Calculated properties

formula & space group & system & method & remark & result & experiment \\
\hline
CaMgTe2 & P3m1 & (11-20) surface, 9.5 Å film & GGA-PBEsol & - & electron affinity 2.96 eV & - \\
D022 NbPd$_{3}$(100) surface & - & 7.8 Å thin film & GGA-PBE & - & work function 4.66 eV & - \\
rhombohedral InGaN$_{2}$ & R3m & neutral vacant nitrogen site (VN) (next to 1 Ga and 3 In), 28-atom supercell & PW91 & - & calculated widest gap near the Fermi level 1.435 eV; calculated gap between filled and empty levels 0.000 eV & In0.5Ga0.5N (alloy, wurtzite, P63mc): band gap 1.75 eV (film, 295 K, optical absorption) \\
rhombohedral Ti$_{5}$CN$_{4}$ & R$\bar{3}$m & substitutional oxygen impurity at the nitrogen site (ON) (site 2 of 2), O doping level: 8.33% & GGA-PBE & - & density of states within about 0.4 eV of the Fermi level 0.389 states/eV per atom & - \\
InGaAlP3 & P3m1 & (11-20) surface, 8.0 Å film & HSE06@PBE & - & electron affinity 3.82 eV & - \\
stishovite (SiO$_{2}$) & - & - & GGA-PBEsol & - & calculated widest gap near the Fermi level 5.482 eV; calculated gap between filled and empty levels 5.482 eV & optical gap 8.75 eV (single crystal, 290 K, optical absorption threshold) \\
rhombohedral NaLiTaNbS$_{6}$ & R3 & - & GGA-PBEsol & - & energy of formation -0.93 eV/atom & - \\
tetragonal GeO$_{2}$(001) surface & I4$_{1}$/amd & 11.4 Å thin film & rigid-ion Morse (force field) & - & surface energy 1.64 J/m2 & - \\
Cd2ZnSeTe2 & Imm2 & - & r²SCAN & - & energy of formation -0.61 eV/atom & - \\
ZrTa2C3 & P-3m1 & (10-10) surface, 11.0 Å film & GGA-PBEsol & - & surface energy 3.97 J/m2 & - \\
GeBiSbTe4 & R3m & sheet, 1 layer & LDA & - & calculated smallest direct gap 0.484 eV & bulk GeBiSbTe4 (trigonal, R-3m): band gap 0.2 eV \\
Ti & Fm-3m & (110) surface, 11.5 Å film & GGA-PBEsol & - & mean distance to the nearest neighbour 2.784 Å; distance between the film's outermost nuclei 9.780 Å; shortest distance between two atoms 2.736 Å & - \\
MgZn2O3 & Cmc21 & Ni substituting for Zn (site 2 of 2), 1 in 8 & GGA-PBE & - & lattice constant a 3.299 Å; lattice constant b 17.07 Å; lattice constant c 5.213 Å; mean distance from the doped site to its 4 nearest neighbours 1.995 Å; change in volume per atom -0.344 % & - \\
monoclinic HfPtSe$_{2}$Te$_{2}$ & Pm & 2D sheet, thickness 1 layer & PBE+D3(BJ) & - & energy of formation -0.51 eV/atom & - \\
trigonal CdHg$_{2}$Se$_{3}$(11$\bar{2}$0) surface & P3m1 & 8.7 Å thin film & GGA-PBEsol & - & mean distance to the nearest neighbour 2.592 Å; distance between the film's outermost nuclei 7.026 Å; shortest distance between two atoms 2.585 Å & - \\
TaNbN2 & Pmm2 & Sb substituting for Ta, under -1% of biaxial strain in the (010) plane ({11-20} on the underlying hexagonal axes), 25% Sb & LDA & - & density of states within about 0.4 eV of the Fermi level 0.135 states/eV per atom & - \\
monoclinic PdNiGe$_{2}$ & P2$_{1}$/m & - & AM05 & doubtful: it includes the strain energy of another functional's geometry & energy of formation -0.44 eV/atom & - \\
trigonal Sr$_{2}$CaF$_{6}$ & P$\bar{3}$m1 & neutral vacant strontium site (VSr), 36-atom cell, μ$_{i}$ = μ$_{i}$(pure element) & GGA-PBE & doubtful: it includes the strain energy of another functional's geometry & defect formation energy 13.59 eV & - \\
orthorhombic IrIn$_{2}$(010) surface & Fddd & 10.0 Å thin film & GGA-PBE & - & calculated band gap 0.00 eV & - \\
InSb-I & - & - & LDA & - & volume 33.8 Å³/atom & volume 33.98 Å³/atom (diffraction) \\
monoclinic MgCo$_{3}$O$_{4}$ & P2/m & substitutional iron impurity at the cobalt site (FeCo) (site 1 of 2), 1/12 substitution & GGA-PBEsol & - & substitution energy -0.64 eV & - \\
trigonal CdMg$_{3}$Zn$_{2}$Se$_{6}$ & P3m1 & - & LDA & - & density 4.492 g/cm³; mean distance to the nearest neighbour 2.482 Å; lattice constant a 4.090 Å; lattice constant c 20.16 Å; mean distance from Zn to its 4 nearest neighbours 2.459 Å; mean distance from Mg to its 4 nearest neighbours 2.524 Å & - \\
rutile-type RuO$_{2}$ & - & - & GGA-PBEsol & - & density of states within about 0.2 eV of the Fermi level 0.561 states/eV per atom & - \\
monoclinic Ca$_{4}$IBr$_{7}$ & Cm & - & r²SCAN & - & mean electron mass 0.77 m_e & - \\
Li3AlGa2S3Se3 & Cm & - & r²SCAN & - & lattice constant a 6.277 Å; lattice constant b 10.87 Å; lattice constant c 6.573 Å; density 4.066 g/cm³; mean distance to the nearest neighbour 2.525 Å; β of the conventional cell 108.6 ° & - \\
CaCuP & P63/mmc & Hg substituting for Cu, 1 in 8 & r²SCAN & - & lattice constant a 4.038 Å; lattice constant c 8.030 Å; mean distance from the doped site to its 3 nearest neighbours 2.493 Å; change in volume per atom 3.149 % & - \\
trigonal Pd$_{3}$P$_{2}$S$_{8}$ & P$\bar{3}$m1 & 2D sheet, 2L & PET-OMat-S+D3(BJ) (machine-learned potential) & - & cleavage energy 0.51 J/m2 & - \\
tetragonal Al$_{3}$As$_{2}$Sb & I$\bar{4}$m2 & neutral vacant arsenic site (VAs), 30-atom supercell & r2SCAN+D4 & - & net spin moment of the cell 1 μB; largest spin moment on one atom 0.042 μB & - \\
monoclinic SiCO$_{4}$ & P2 & neutral vacant silicon site (VSi) (site 2 of 2), 36-atom supercell & r²SCAN & - & calculated widest gap near the Fermi level 5.418 eV; calculated gap between filled and empty levels 1.184 eV & - \\
HfNb3N4 & Imm2 & (100) surface, 7.5 Å film & GGA-PBE & - & mean distance to the nearest neighbour 2.114 Å; distance between the film's outermost nuclei 6.055 Å; shortest distance between two atoms 2.007 Å & - \\
orthorhombic RuSe$_{2}$(100) surface & Pnnm & 12.3 Å thin film & HSE & - & work function 5.12 eV & - \\
NbS$_{2}$ & - & neutral antisite niobium on the sulfur sublattice (NbS) in a sheet, 36-atom supercell & r²SCAN & doubtful & work function 5.28 eV & - \\